Computed values

Crystal & Symmetry & Case & lab value & Theory & Remark & Result \\
\hline
CsRb$_{2}$As & Fm$\bar{3}$m & - & - & SG4 & - & electron band mass 0.12 mₑ \\
Ba$_{2}$SrS$_{3}$ & Immm & - & - & DD-PBE0 & - & calculated band gap 3.8 eV \\
MgScPtRh & F$\bar{4}$3m & - & - & LDA & - & mean carrier speed at the Fermi energy 4.162 10⁵ m/s; polycrystalline shear modulus in the Voigt-Reuss-Hill approximation 42.17 GPa; VRH-averaged elastic modulus E 116.2 GPa; C11 179.2 GPa; C12 147.2 GPa; C44 78.83 GPa \\
RbBrCl$_{2}$ & R$\bar{3}$m & - & - & PBEsol & - & Debye temperature (elastic) 146.2 K \\
LiScPtSn & F$\bar{4}$3m & - & - & MACE-MPA-0 (machine-learned potential) & - & volume per atom 17 Å³ per atom \\
Ni$_{6}$FeSb & Cmmm & - & - & HSE06 & - & electronic DOS in a window of about ±0.2 eV centered on the Fermi energy 0.224 states/eV per atom; electron spin polarization in an energy window around E$_{F}$ -11.03 %; maximum site-projected spin moment 3.560 Bohr magnetons \\
pyrochlore Lu2V2O7 & Fd-3m & -1.2% uniaxial strain along [110] & - & MACE-MPA-0 (machine-learned potential) & - & E$_{strained}$ − E$_{unstrained}$ 1.114 meV per atom; tension-positive uniaxial stress -2.645 GPa \\
CaBiS$_{2}$Br & C2/m & - & - & TASK & - & calculated band gap 3.0 eV \\
Rb$_{2}$HgSe & Fm$\bar{3}$m & - & - & vdW-DF & - & lowest optical phonon frequency at Γ (imaginary shown as negative) 54.11 cm^-1 \\
CdMnTe$_{2}$ & Pmm2 & - & - & r2SCAN & not the ground state; without LO-TO splitting & top zone-centre optical mode 196 cm^-1 \\
monoclinic Sc$_{2}$HgSe$_{2}$Te$_{2}$ & C2 & (001) plane strained biaxially by -1.5% & - & PBEsol & doubtful & mean high-frequency relative permittivity 8.716; mean long-wavelength refractive index 2.952 \\
La$_{2}$AuZnSi$_{2}$ & P$\bar{6}$m2 & - & - & vdW-DF-C09 & - & electronic DOS in a window of about ±0.2 eV centered on the Fermi energy 0.898 states/eV per atom \\
FrAlTe$_{2}$ & P6$_{3}$/mmc & - & - & r2SCAN & - & density 6.054 g/cm³; mean nearest-neighbor separation 3.111 Å; length of lattice vector a 4.217 Å; unit-cell edge length c 18.00 Å; mean distance between the aluminum site and the 6 closest atoms 2.862 Å \\
Sc2HfZn & P4/mmm & - & - & PBEsol & - & bulk modulus 80 GPa \\
In$_{5}$N$_{2}$P$_{2}$As & Imm2 & - & - & PBEsol & - & calculated band gap 0.0 eV \\
Y$_{2}$Mn$_{3}$RuSi$_{4}$ & C222 & - & - & PBEsol & doubtful: it relaxed to a cell whose proportions differ from the given one's by over 8% & volume per atom 15 Å³ per atom \\
Ge$_{3}$Si$_{2}$C$_{3}$ & Fmm2 & - & - & HSE12+SOC & - & calculated smallest direct gap 1.277 eV \\
Al4As3Sb & Pmm2 & +0.5% biaxial strain in the (001) plane & - & PBEsol & without LO-TO splitting & top zone-centre optical mode 367 cm^-1 \\
Na$_{2}$YBiTe$_{3}$Se & Pm & -2% biaxial strain in the (010) plane & - & r2SCAN & - & volume per atom 30 Å³ per atom \\
Mg$_{2}$HgZn$_{2}$Se$_{5}$ & R3m & +1% uniaxial strain along [11-20] & - & HSE06 & - & length of lattice vector a 4.160 Å; unit-cell edge length c 51.17 Å; density 4.998 g/cm³; mean nearest-neighbor separation 2.529 Å; shortest Se nearest-neighbour distance 2.468 Å; maximum distance from Se to its first-shell neighbors 2.646 Å \\
ordered CdS$_{0.6}$Te$_{0.4}$ & C2 & - & - & PBEsol & - & formation energy per atom -0.5 eV per atom \\
LaLuV2O8 & I-4m2 & - & - & PBEsol & - & n$_{e}$ − n$_{o}$ 0.210 \\
Ca3PBrI2 & Pm & - & - & PBEsol & doubtful: it relaxed to a cell whose proportions differ from the given one's by over 8% & volume per atom 38 Å³ per atom \\
CoAgSn$_{2}$ & P$\bar{3}$m1 & - & - & HSE06 & - & lowest optical phonon frequency at Γ (imaginary shown as negative) 103.3 cm^-1 \\
Ge$_{2}$Si & P$\bar{3}$m1 & - & - & LDA & - & calculated band gap 0.3 eV \\
CaFe$_{3}$ZnAl & P2/m & - & - & r2SCAN & - & electronic DOS in a window of about ±0.2 eV centered on the Fermi energy 0.643 states/eV per atom; electron spin polarization in an energy window around E$_{F}$ -28.82 %; maximum site-projected spin moment 2.810 Bohr magnetons \\
Co$_{2}$HfSi$_{2}$ & I4/mmm & -2% biaxial strain in the (110) plane & - & HSE06 & - & calculated band gap 0.0 eV \\
ilmenite cadmium metastannate & - & - & band gap 3.07 eV (ilmenite) & LDA & - & calculated band gap 1.0 eV \\
Au$_{2}$InGaTe$_{4}$ & I$\bar{4}$ & at 8 GPa & - & r²SCAN+SOC & - & calculated band gap 0.0 eV \\
LaAuAl & P$\bar{6}$2m & on the lattice of LaNiAl & - & LDA & doubtful & electronic DOS in a window of about ±0.2 eV centered on the Fermi energy 0.376 states/eV per atom \\
MgCo$_{6}$P$_{4}$ & P$\bar{6}$m2 & - & volume 11.62 Å³/atom (diffraction) & PBEsol & - & volume per atom 11 Å³ per atom \\
V$_{2}$W & P$\bar{3}$m1 & - & - & PET-MAD-S 1.6 (machine-learned potential) & - & bulk modulus 177 GPa \\